Br₂Cd in R-3m / DFT-LDA / hole effective mass (harmonic mean over directions): 1.121 mₑ
In4TeS in C2/m / HSE / density of electronic states g(E) within roughly 0.4 eV on either side of the Fermi level: 0.233 states/eV per atom
CoV₃ in Pm-3n, Ir dopant on a vanadium site, 1 out of 24 / r²SCAN / energy of substitution: -0.68 eV
Br₂Cl₄Rb₂V in I4/mmm, (100) facet, film 10.6 angstroms in thickness / HSE / calculated band-gap energy: 2.04 eV
CaLa2RhO6 in R-3 / GGA-PBEsol / net magnetization: 0.10 μB/atom
FeTa₂V in P4/mmm, (110) facet, film 8.7 angstroms in thickness / HSE / net magnetization: 0.64 μB/atom
MoO2, (110) film, about 10 Å thick, with S for the outermost O / optB88-vdW / density of electronic states g(E) within roughly 0.2 eV on either side of the Fermi level: 0.563 states/eV per atom
Al₃GaIn₂Sb₆ in Pmm2, Sn dopant on an Al site (site 1 of 2), 1 out of 6 / PBEsol+D3(BJ) (remark: doubtful: it includes the strain energy of another functional's geometry) / energy of substitution: 0.69 eV
O₄ScV in P2/c, (010) facet, film 5.2 angstroms in thickness / HSE / calculated band-gap energy: 4.52 eV; vs lab value: bulk O4ScV (I41/amd): optical gap = 3.49 eV (77 K, lowest band of the luminescence excitation spectrum)
AgInSe2 in P21 / r²SCAN+rVV10 (remark: doubtful: it includes the strain energy of another functional's geometry) / E_f: -0.46 eV/atom; vs lab value: AgInSe2 (I-42d): formation enthalpy = -241.8 kJ/mol, or -0.6265 eV/atom
IrRhCoCu in P3m1, (11-20) surface, 5.3 Å film / r²SCAN / calculated band-gap energy: 0.00 eV
β-AuTi₃, Ni dopant on an Au site, Ni doping level: 25% / GGA-PBEsol / density of electronic states g(E) within roughly 0.4 eV on either side of the Fermi level: 1.139 states/eV per atom
Rb₃S₂Se₂Ta in Fmm2, neutral Se vacancy defect, 32-atom cell, chemical potentials of the pure elements / PET-OMat-S (machine-learned potential) / ΔE_f: 3.84 eV
MoSi₂V₅ in P-4m2, Zr dopant on a vanadium site (site 1 of 2), 1 out of 20 / GGA-PBEsol / energy of substitution: 1.41 eV
Ru₅SnTi₄ in P4/mmm, (101) facet, film 9.0 angstroms in thickness / HSE / WF: 3.64 eV
Ti2WNi in P4/mmm, (110) surface, 8.8 Å film / HSE / calculated band-gap energy: 0.00 eV
ordered Mg₂.₅Zn₀.₅Ga₂ in P4/mmm / DFT-LDA (remark: doubtful: it includes the strain energy of another functional's geometry) / E_f: -0.11 eV/atom
Ca3Pd2Au7 in C2/m / GGA-PBEsol (remark: doubtful: it relaxed to a cell whose proportions differ from the given one's by over 8%) / E_f: -0.57 eV/atom
O₁₁SrTa₄ in P6₃22, Sc dopant on a Ta site (site 1 of 2), 1 out of 8 / r²SCAN+rVV10 / net magnetic moment of the simulation cell (spin only): 2 μ_B / highest spin magnetic moment among all atomic sites: 0.152 μ_B
Ca2Ag, (10-10) film, about 7 Å thick, with Sr for the outermost Ca / HSE / density of electronic states g(E) within roughly 0.2 eV on either side of the Fermi level: 0.714 states/eV per atom
double perovskite La₂MgO₆Pt, Cu dopant on a Mg site, 1 out of 4 / r²SCAN / net magnetic moment of the simulation cell (spin only): 1 μ_B / highest spin magnetic moment among all atomic sites: 0.635 μ_B
G-phase Al₁₆Ni₇Ti₆, neutral Ni-on-Ti antisite, 29-atom host supercell / HSE / density of electronic states g(E) within roughly 0.4 eV on either side of the Fermi level: 0.306 states/eV per atom
VHf2Se6 in P-31m / DFT-LDA (remark: doubtful: it includes the strain energy of another functional's geometry) / E_f: -1.05 eV/atom
ordered Mg₀.₅Hg₀.₅S in Pmc2₁ / rSCAN / calculated band-gap energy: 1.62 eV